Computed values

Tl2LiSbI6 (Fm-3m, #225), in the unit cell of Cs2LiSbI6
functional: LDA
remark: doubtful
hole mass (harmonic mean over directions): 0.711 m_e

Li3BiSe3 (R3c, #161)
functional: PBEsol
static dielectric constant: 13.6

GeSiN2O (Cm, #8), uniaxial strain ∥ [010]: +1.5%
functional: PBE
volume: 13.3 Å³/atom

HfSn3S7Se (P3m1)
functional: LDA
electron effective mass: 0.48 m_e

Mn3Ru3Ge2 (Amm2, #38)
functional: PW91
density of states within about 0.2 eV of the Fermi level: 0.912 states/eV per atom
spin polarisation near the Fermi level: -12.86 %
largest spin moment on one atom: 2.566 μB

ordered Cd0.5Hg0.5Te (Pmc21, #26), uniaxial strain ∥ [100]: +3.6%
functional: r2SCAN
energy relative to the unstrained cell: 4.946 meV/atom
uniaxial stress, positive in tension: 1.250 GPa

Hf2Zr2AuCu (C2/m, #12)
functional: PBEsol
shortest distance from Zr to its first shell of neighbours: 2.851 Å
longest distance from Zr to its first shell of neighbours: 3.279 Å

R8 Si, +1% [0001] uniaxial strain, lateral dimensions fixed
functional: PBE
energy relative to the unstrained cell: 0.746 meV/atom
uniaxial stress, positive in tension: 1.320 GPa

CdZnS2 (P3m1)
functional: Stillinger-Weber (force field)
bulk modulus: 79 GPa

Ga2BAs3 (Imm2, #44), -1% equibiaxial strain in (010)
functional: PBE
lowest optical phonon at the zone centre (negative if imaginary): 74.18 cm⁻¹

ordered K0.5Na3.5CoO3 (C2/m, #12)
functional: PBE+U
lattice constant a: 10.86 Å
lattice constant b: 4.387 Å
lattice constant c: 10.79 Å
β of the conventional cell: 92.60 °

NbSbO5 (Cc, #9)
functional: SevenNet-l3i5 (machine-learned potential)
formation energy: -1.90 eV/atom

LaPt2Si (R-3m, #166), uniaxial strain ∥ [11-20]: +1%
functional: PBEsol
mean transverse strain: -0.355 %

CoPd2Ni3 (Amm2), -3.6% biaxial strain in the (001) plane, other dimensions held
functional: PBE
density of states within about 0.2 eV of the Fermi level: 1.284 states/eV per atom
spin polarisation near the Fermi level: -74.55 %
largest spin moment on one atom: 1.836 μB
energy relative to the unstrained cell: 45.03 meV/atom
mean in-plane stress, positive in tension: -17.61 GPa

MgZn2In2O6 (R3m), +2.4% biaxial strain in the (0001) plane
functional: PBE
remark: doubtful
hole mass (harmonic mean over directions): 3.040 m_e

TaP (I41md, #109), in the unit cell of TaAs
functional: PET-MAD-S 1.6 (machine-learned potential)
bulk modulus: 158 GPa
measured: unstrained TaP (I41md): bulk modulus 225 GPa (synchrotron XRD in a diamond anvil cell)

LiAgIn2Se4 (I-4, #82)
functional: PET-OMat-S (machine-learned potential)
lowest optical phonon at the zone centre (negative if imaginary): 40.15 cm⁻¹

ordered Hf0.4Zr0.6S1.4Se0.6 (P3m1, #156), +1.5% equibiaxial strain in (0001)
functional: PBE
theoretical smallest direct gap: 1.003 eV

ordered FeSe0.5Te0.5 (P-6m2, #187), uniaxial strain ∥ [1-100]: -3%
functional: PBEsol
lattice constant a: 3.803 Å
lattice constant c: 4.974 Å
density: 8.321 g/cm³
mean distance to the nearest neighbour: 2.436 Å
shortest distance from Te to its first shell of neighbours: 2.562 Å
longest distance from Te to its first shell of neighbours: 2.583 Å

In2GaAlS6 (Cm)
functional: PBEsol
theoretical smallest direct gap: 1.523 eV

ordered Mg0.5Zn0.5O (Pmn21, #31)
functional: MACE-MPA-0 (machine-learned potential)
bulk modulus: 108 GPa

KAlTe2 (P3m1, #156), in the unit cell of AgAlTe2
functional: PBEsol
mean distance to the nearest neighbour: 2.560 Å
mean distance from the K site to its 4 nearest neighbours: 2.904 Å

GeSi3C4 (P3m1), on the lattice of PbSi3C4
functional: HSE06
theoretical smallest direct gap: 4.230 eV

ordered Hf0.75Zr0.25O2 (Pmm2, #25), +1.5% equibiaxial strain in (100)
functional: PBEsol
hole mass (harmonic mean over directions): 1.191 m_e
energy relative to the unstrained cell: 4.150 meV/atom
mean in-plane stress, positive in tension: 4.239 GPa

Ta5Al2C3 (R-3m, #166), +1% equibiaxial strain in (0001)
functional: PBE
volume: 14.0 Å³/atom

Fe2TiO5 (Cmcm, #63), +3% equibiaxial strain in (100)
functional: PBEsol
lattice constant a: 3.601 Å
lattice constant b: 10.16 Å
lattice constant c: 10.12 Å
density: 4.295 g/cm³
mean distance to the nearest neighbour: 1.915 Å
shortest distance from Ti to its first shell of neighbours: 1.894 Å
measured: Fe2TiO5 (Cmcm): a = 3.73, b = 9.796, c = 9.98 Å (diffraction, on the paper's own axes); unstrained Fe2TiO5 (pseudobrookite, Cmcm): density 4.39 g/cm³

B2 CsF
functional: GW (G0W0@PBE)
theoretical smallest direct gap: 9.006 eV

bct C (I4/mmm)
functional: r2SCAN
elastic Debye temperature: 2070 K
measured: C (diamond, Fd-3m): Debye temperature 1860 K (approximate value)

WAsBr (P-6m2, #187), at a pressure of 6 GPa
functional: optB88-vdW
density of states within about 0.2 eV of the Fermi level: 0.710 states/eV per atom

InGa4AlAs6 (P3m1, #156)
functional: MS2
remark: doubtful: it includes the strain energy of another functional's geometry
formation energy: -0.34 eV/atom

WMoO6, sheet
functional: HSE06
remark: doubtful
ionization potential: 9.46 eV

Zr3Nb3C4 (P-3m1, #164), at a pressure of 5 GPa
functional: PBEsol
volume: 13.8 Å³/atom